Computed values

## BaPtP2 [P2/m, monoclinic], neutral Ba monovacancy (V_Ba), 32-atom cell, from the pure elements
r²SCAN+SOC results
remark: doubtful: it includes the strain energy of another functional's geometry
E_f: 3.47 eV

## Mn7PdN2 [P4/mmm]
PBEsol+DMFT results
long-time d-shell moment in the paramagnet (maximum over sites): 3.911 μ_B
maximum equal-time d-shell moment: 3.993 μ_B

## NaLi2Sb [Fm-3m], neutral Na-on-Li antisite, 32-atom cell, from the pure elements
GGA-PBEsol results
E_f: 0.61 eV

## GaAlBAs3 [Pm], Se substituting for As (site 6 of 6), 1 in 24
DFT-LDA results
calculated maximum bandgap in the neighbourhood of the Fermi energy: 0.510 eV
calculated gap between the highest occupied and lowest unoccupied levels: 0.000 eV

## Co2ZnSi [Fm-3m, cubic], (1 1 0) facet, 5.9 Å film
vdW-DF3-opt2 results
density of states within about 0.2 eV of the Fermi energy: 0.872 states/eV per atom

## HfNAt [Pmmn, orthorhombic], 2D sheet, 2 layers
rVV10 results
effective mass of electrons: 0.28 mₑ

## Fe3Co3Ni2 [Fmmm, orthorhombic]
N12 results
density of states within about 0.4 eV of the Fermi energy: 1.127 states/eV per atom
spin polarization P close to the Fermi level: -28.80 %
largest local magnetic moment (spin contribution): 2.510 μ_B

## CaPb2SnTe3S [Pm, monoclinic]
r²SCAN results
average nearest-neighbor distance around Te (CN = 6): 3.225 Å
average nearest-neighbor distance around S (CN = 6): 3.093 Å

## Rb2CaMgBi2 [P-4m2], neutral Ca-on-Rb antisite, 24-atom cell, from the pure elements
SCAN+rVV10 results
remark: doubtful: it includes the strain energy of another functional's geometry
E_f: 0.74 eV

## Ba2LaYSe4 [P2/m, monoclinic], neutral Y-on-Ba antisite (Y_Ba) (site 2 of 2), 32-atom cell, from the pure elements
GGA-PBEsol results
E_f: 0.78 eV

## ordered W0.5Mo0.5SSe [C2/m, monoclinic]
vdW-DF3-opt2 results
calculated band-gap energy: 0.88 eV
expt.: W0.5Mo0.5SSe (alloy, P63/mmc): optical gap 1.74 eV (nanostructure, UV-Vis absorbance)

## MgInAlO4 [Cm], neutral Al vacancy (4-fold site), 28-atom cell
r²SCAN results
mean radial shift ⟨Δr⟩ of the defect's first neighbours (negative if inward): 0.318 Å
maximum atomic displacement in the host lattice: 0.400 Å

## rhombohedral Bi, K at a substitutional site (K_Bi), 1 in 32
r²SCAN+SOC results
density of states within about 0.4 eV of the Fermi energy: 0.292 states/eV per atom

## Pd8AuIn2 [C2/m, monoclinic], (1 1 0) facet, 7.7 Å film
r²SCAN results
mean nearest-neighbour distance: 2.692 Å
geometric slab thickness excluding atomic radii: 7.117 Å
min. internuclear distance: 2.657 Å

## Ru6CoAg [P4/mmm, tetragonal], Zn on the Ag site (Zn_Ag), 1 in 4
GGA-PBEsol results
substitution energy E_sub: -1.20 eV

## BeZnTe2 [Cm], (010) surface, 10.3 Å film
r²SCAN+SOC results
remark: doubtful: it includes the strain energy of another functional's geometry
specific surface energy: 0.35 J m-2

## Co5Ni3Ag2 [P3m1, trigonal]
WC results
density of states within about 0.4 eV of the Fermi energy: 1.004 states/eV per atom
spin polarization P close to the Fermi level: -64.98 %
largest local magnetic moment (spin contribution): 1.732 μ_B

## B20 RuSi, Ta on the Ru site (Ta_Ru), 1 in 16
HSE results
calculated gap between the highest occupied and lowest unoccupied levels: 0.000 eV

## ordered NaNbSe1.5S0.5 [P3m1, trigonal], (11-20) facet, 3.5 Å film
r²SCAN results
work function: 3.93 eV

## Zr2MoFe3 [R-3m, rhombohedral], Y on the Zr site (Y_Zr), 1 in 12
N12 results
density of states within about 0.4 eV of the Fermi energy: 1.108 states/eV per atom
spin polarization P close to the Fermi level: -0.28 %
total spin moment per cell: 0.113 μ_B
largest local magnetic moment (spin contribution): 1.599 μ_B

## PdSn6Bi2 [P31m], neutral Bi vacancy, 27-atom cell, from the pure elements
HSE results
remark: doubtful: it includes the strain energy of another functional's geometry
E_f: 0.23 eV

## Hf3Ir3GaGe2 [P-62m, hexagonal]
r²SCAN results
density of states within about 0.2 eV of the Fermi energy: 0.344 states/eV per atom

## BaPbAl4S8 [P422, tetragonal]
r²SCAN0 results
calculated band-gap energy: 4.95 eV

## Y2CuO4 [I4/mmm, tetragonal]
r²SCAN results
atomic volume: 12.3 Å³/atom

## zinc-blende ZnPo, (1 1 0) facet, 20.0 Å film
HSE results
E_vac − E_VBM: 5.11 eV

## PtNi12Sb3 [P4/mmm]
GGA-PBEsol results
K0: 204 GPa

## scheelite-type LuVO4
HSE results
calculated band-gap energy: 4.33 eV
expt.: LuVO4 (I41/amd): band gap 3.76 eV (optical absorption)

## ordered Cd0.5Hg0.375Zn0.125S [Pm, monoclinic]
PET-MAD-S 1.6+D3(BJ) (machine-learned potential) results
formation energy per atom: -0.65 eV per atom

## Ta4Cr3C7 [R3, rhombohedral], F on the C site (F_C) (site 3 of 3), 14.3% F
r²SCAN results
density of states within about 0.4 eV of the Fermi energy: 0.317 states/eV per atom
spin polarization P close to the Fermi level: 7.77 %
total spin moment per cell: 6.402 μ_B
largest local magnetic moment (spin contribution): 2.135 μ_B

## Hf3SiC [Cmcm], (110) surface, 13.0 Å film
BEEF-vdW results
remark: doubtful: it includes the strain energy of another functional's geometry
specific surface energy: 2.55 J m-2

## Al6PAs5 [Cm, monoclinic], Ga on the Al site (Ga_Al) (site 3 of 4), 1 in 18
HSE06@PBE results
calculated maximum bandgap in the neighbourhood of the Fermi energy: 2.217 eV
calculated gap between the highest occupied and lowest unoccupied levels: 2.217 eV

## Zr6RhSb2 [P31m, trigonal], neutral interstitial H atom (H_i), 27-atom cell
r²SCAN results
maximum atomic displacement in the host lattice: 0.040 Å